Computed values

When Ti2AlC MAX phase (space group P63/mmc) is calculated with r2SCAN, the shear modulus is 123 GPa and the Young's modulus is 289 GPa. Experiment gives it a shear modulus of 119 GPa (MAX phase, hexagonal) and a Young's modulus of 277 GPa (polycrystal, ultrasonic speeds of sound). When AlTaFe2 (space group P3m1, no. 156) is calculated with r2SCAN, the shear modulus is 97 GPa and the Young's modulus is 247 GPa. We ran PBEsol on Al16Fe4Nb3Ti (space group P4/mmm, no. 123) and found that its shear modulus is 92 GPa and its Young's modulus is 225 GPa. We ran r2SCAN+U on RbFeO2 (space group Pna21) and found that its shear modulus is 21 GPa and its Young's modulus is 55 GPa. When CuZn2GaTe4 (space group I-42m) is calculated with r2SCAN+rVV10, the shear modulus is 27 GPa and the Young's modulus is 69 GPa. We ran r2SCAN on Ti2Sc4CO3N2 (space group P-3m1, no. 164) and found that its shear modulus is 140 GPa and its Young's modulus is 342 GPa. We ran r2SCAN+rVV10 on AgBF5 (space group P4/n, no. 85) and found that its shear modulus is 14 GPa and its Young's modulus is 37 GPa. We ran r2SCAN+rVV10 on Tl3In2O10H5 (space group Pnma, no. 62) and found that its shear modulus is 36 GPa and its Young's modulus is 98 GPa. We ran r2SCAN on Co3CdS4 (space group P-43m, no. 215) and found that its shear modulus is 27 GPa and its Young's modulus is 72 GPa. When FeYSi2 (space group Cmcm, no. 63) is calculated with PBEsol, the shear modulus is 83 GPa and the Young's modulus is 206 GPa. When MgSc2NbO5N (space group P1) is calculated with r2SCAN, the shear modulus is 85 GPa and the Young's modulus is 219 GPa. When HfOS (hafnium oxysulfide) (space group P213, no. 198) is calculated with r2SCAN, the shear modulus is 65 GPa and the Young's modulus is 170 GPa. We ran r2SCAN+rVV10 on Sn3InSb (space group C2/m, no. 12) and found that its shear modulus is 23 GPa and its Young's modulus is 60 GPa. When BiIn2Au (space group P-3m1, no. 164) is calculated with r2SCAN+rVV10, the shear modulus is 15 GPa and the Young's modulus is 43 GPa. We ran r2SCAN on Mo8Ni3N12 (space group C2/m, no. 12) and found that its shear modulus is 121 GPa and its Young's modulus is 316 GPa. We ran r2SCAN on Cu2MgZrS4 (space group I-4) and found that its shear modulus is 18 GPa and its Young's modulus is 50 GPa. We ran r2SCAN on Rh5Co3 (space group P63/mmc, no. 194) and found that its shear modulus is 121 GPa and its Young's modulus is 313 GPa. When Ga3BeCu4Sc4Li3 (space group R3m, no. 160) is calculated with r2SCAN, the shear modulus is 39.8 GPa and the Young's modulus is 103 GPa. When Ti5B6 (space group Cmmm, no. 65) is calculated with r2SCAN, the shear modulus is 218 GPa and the Young's modulus is 495 GPa. We ran r2SCAN on W2B (ditungsten boride) (space group I4/mcm, no. 140) and found that its shear modulus is 168 GPa and its Young's modulus is 435 GPa. When KSrNi2Ti8N12 (space group C2/m) is calculated with r2SCAN, the shear modulus is 83 GPa and the Young's modulus is 218 GPa. We ran r2SCAN on Fe3La2CaC6 (space group Amm2, no. 38) and found that its shear modulus is 75 GPa and its Young's modulus is 187 GPa. When Co9WTi2 (space group P-3m1, no. 164) is calculated with r2SCAN, the shear modulus is 87 GPa and the Young's modulus is 232 GPa. We ran r2SCAN on Ti3AlO6 (space group P2/c, no. 13) and found that its shear modulus is 105 GPa and its Young's modulus is 273 GPa.